beta-VAgO3 (No. 8) was studied in PBE+U, where its maximum spin magnetic moment on a single atom equals 0.000 μ_B. cadmium cobalt manganese oxide (CdCoMnO4) (No. 59) was studied in PBE+U, where its maximum spin magnetic moment on a single atom equals 3.250 μ_B. Measurements on unstrained RuLa2LiO6 (P21/c) find an ordered moment of 2.2 μB (for Ru, give or take 0.2, by neutron diffraction). Within PBE+rVV10L, double perovskite RuLa2LiO6 ((010) in-plane biaxial strain of -0.75%) is found to have a maximum spin magnetic moment on a single atom of 1.909 μ_B. sodium copper chromium fluoride (NaCu2CrF7) (No. 15) was studied in r2SCAN, where its maximum spin magnetic moment on a single atom equals 2.890 μ_B. Within r2SCAN, VO2 (Pnma) is found to have a maximum spin magnetic moment on a single atom of 1.108 μ_B. Within r2SCAN, cesium manganese mercury fluoride (Cs2MnHgF6) (No. 139) is found to have a maximum spin magnetic moment on a single atom of 4.540 μ_B. FeBiLaScO6 (No. 146) (+1.5% uniaxial strain parallel to [0001]) was studied in PBE0 (remark: not the ground state), where its maximum spin magnetic moment on a single atom equals 3.975 μ_B. Within HSE06, BiPrTe2Cl2 (No. 99) is found to have a maximum spin magnetic moment on a single atom of 1.909 μ_B.